formula & symmetry & system & method & remark & result & experimental value \\
\hline
ScNbGaC & P-6m2 & - & r²SCAN & - & bulk modulus 140 GPa & - \\
SnVO$_{4}$ & Cmmm, orthorhombic & - & Boltzmann equation in r2SCAN+U & - & share of the lattice thermal conductivity that is tunnelling between modes at 300 K by the Boltzmann equation in r2SCAN+U 1.94 %; mean width of the phonons, as a share of their frequency, at 300 K by the Boltzmann equation in r2SCAN+U 1.69 % & - \\
Bi$_{2}$SeS$_{2}$ & R3m, rhombohedral & - & r2SCAN+rVV10 & - & shear modulus 21 GPa; Young's modulus 53 GPa & - \\
MgGa2SnN4 & I-42m & - & strained cells' levels (r2SCAN, without spin-orbit coupling) & - & electrons' deformation potential 4.0 eV & - \\
PaOI$_{2}$ & R3m, rhombohedral & - & Boltzmann equation in r2SCAN+rVV10 & without scattering by spins & ratio of the best direction's lattice thermal conductivity to the worst's at 300 K by the Boltzmann equation in r2SCAN 8.87; lattice thermal conductivity in its worst direction at 300 K by the Boltzmann equation in r2SCAN 1.07 W/(m K); mean lattice thermal conductivity in r2SCAN with dispersion forces at 300 K 6.7 W/(m K) & - \\
arsenopyrite iron sulfarsenide & - & - & r²SCAN & - & volume 14.2 Å³ per atom & volume = 14.62 Å³/atom (diffraction) \\
Ta$_{3}$NbB & Cmcm, orthorhombic & (061) face & r2SCAN+rVV10 & - & work function 4.55 eV & - \\
Cu2GaAlSeS3 & P1 & - & derived from AMSET without the carriers' screening of phonons (r2SCAN's bands fitted to HSE06's, with spin-orbit coupling), and from the phonons' Boltzmann equation (r2SCAN) & - & peak figure of merit with holes at 600 K for the lattice scaled from 300 K 0.234 & - \\
SrGa2S4 & Cccm & (011) surface & r²SCAN & - & surface energy 0.29 J/m² & - \\
Ag$_{2}$CdSiS$_{4}$ & I-4, tetragonal & - & r²SCAN & - & formation energy -0.57 eV per atom & - \\
Zn2NI & Pnma & - & r2SCAN+rVV10 & - & volume 19.5 Å³ per atom & - \\
CdI2-type SiS2 & P-3m1 & - & r2SCAN's bands fitted to HSE06's (with spin-orbit coupling) & - & band gap of the bands used, in HSE06 with spin-orbit coupling 2.21 eV & - \\
Ta2NbB4 & Immm & - & r²SCAN & - & bulk modulus 301 GPa & - \\
LaTiO2N & I212121 & - & r²SCAN & - & density 6.29 g/cm³; energy above competing phases -4 meV/atom; cohesive energy 6.81 eV/atom & - \\
Y$_{2}$Ag$_{3}$ & I4/mmm, tetragonal & (001) face & r²SCAN & - & work function 3.95 eV & - \\
HgP & R-3m, rhombohedral & - & HSE & - & calculated band gap 0.32 eV & - \\
NbVGeC & P-3m1, trigonal & (01-11) face & r²SCAN & - & surface energy 2.01 J/m² & - \\
La$_{2}$MgNiO$_{6}$ & R-3, rhombohedral & - & strained cells' stresses (r2SCAN+U) & - & longitudinal modulus, as AMSET was given it 270 GPa & - \\
Ti$_{4}$CN & P2$_{1}$/c, monoclinic & - & phonons alone in r2SCAN, at 300 K & - & mean free path of electrons at 300 K in r2SCAN, with any correction for spin-orbit coupling 5.0 nm; phonon-limited resistivity at 300 K in r2SCAN, with any correction for spin-orbit coupling 29.59 μΩ cm & - \\
AgSbTe & C2/m, monoclinic & - & Boltzmann equation in r2SCAN & - & mean width of the phonons, as a share of their frequency, at 300 K by the Boltzmann equation in r2SCAN 17.28 % & - \\
Sr2FeUO6 & P21/c & - & Boltzmann equation in r2SCAN+U & - & share of the lattice thermal conductivity that is tunnelling between modes at 300 K by the Boltzmann equation in r2SCAN+U 14.29 %; mean width of the phonons, as a share of their frequency, in r2SCAN+U at 300 K 3.2 % & - \\
Hf$_{2}$TiO$_{6}$ & P4$_{2}$/mnm, tetragonal & - & r2SCAN+rVV10 & - & magnetic moment 0.00 μB per atom & - \\
Si$_{2}$BAs & I-42d, tetragonal & - & r2SCAN+rVV10 with the gap of HSE06, with independent particles & - & film's extinction coefficient k at 193 nm 3.27; film's refractive index n at 193 nm 2.02 & - \\
SmAuGa$_{3}$ & I4mm, tetragonal & - & r²SCAN & - & volume 19.6 Å³ per atom & - \\
Co2Mn3O8 & Pmn21 & - & r2SCAN+U & - & volume 10.1 Å³ per atom & volume = 10.16 Å³/atom (diffraction) \\
V$_{2}$B & I4/m, tetragonal & - & r²SCAN & - & resistivity at 300 K of a square wire 8 nm wide in r2SCAN, with any correction for spin-orbit coupling 22.2 μΩ cm; Drude lifetime of the electrons at 300 K in r2SCAN, with any correction for spin-orbit coupling 13.6 fs; phonon-limited resistivity at 77 K by Ziman's formula in r2SCAN, with any correction for spin-orbit coupling 1.34 μΩ cm; plasma energy in r2SCAN, with any correction for spin-orbit coupling 3.98 eV; rise of the phonon-limited resistivity with temperature at 300 K in r2SCAN, with any correction for spin-orbit coupling 0.435 % per K; ratio of the highest to the lowest resistivity by direction in r2SCAN, with any correction for spin-orbit coupling 1.67 & - \\
Cs$_{2}$KMoCl$_{6}$ & Fm-3m, cubic & - & HSE & - & formation energy -1.79 eV per atom & - \\
Ni$_{21}$Ge$_{2}$B$_{6}$ & Fm-3m, cubic & (100) face & r²SCAN & - & surface energy 2.28 J/m² & - \\
Rb2ThMo3O12 & C2/c & (010) surface & r²SCAN & - & surface energy 0.30 J/m² & - \\
MgCdTeSe & R3m & - & DD-RSH-CAM with spin-orbit coupling & - & calculated band gap 2.05 eV & - \\
monazite-type thorium orthosilicate & - & temperature: 300, mass of: Th, mass: 88.9 & Boltzmann equation in r2SCAN, with Th's mass set to 88.9 & - & share of the lattice thermal conductivity that is tunnelling between modes at 300 K by the Boltzmann equation in r2SCAN, with one element's mass changed 11.96 %; share of the heat-carrying phonons' scattering that is by four-phonon collisions at 300 K by the Boltzmann equation in r2SCAN, with one element's mass changed 6.1 %; free path beyond which half of the heat is carried at 300 K by the Boltzmann equation in r2SCAN, with one element's mass changed 17.6 nm; lattice thermal conductivity along a at 300 K by the Boltzmann equation in r2SCAN, with one element's mass changed 5.13 W/(m K); lattice thermal conductivity along b at 300 K by the Boltzmann equation in r2SCAN, with one element's mass changed 4.25 W/(m K); lattice thermal conductivity along c at 300 K by the Boltzmann equation in r2SCAN, with one element's mass changed 4.74 W/(m K) & - \\
SmBi$_{3}$S$_{6}$ & P2$_{1}$/m, monoclinic & (201) face & r2SCAN+rVV10 & - & surface energy 0.48 J/m² & - \\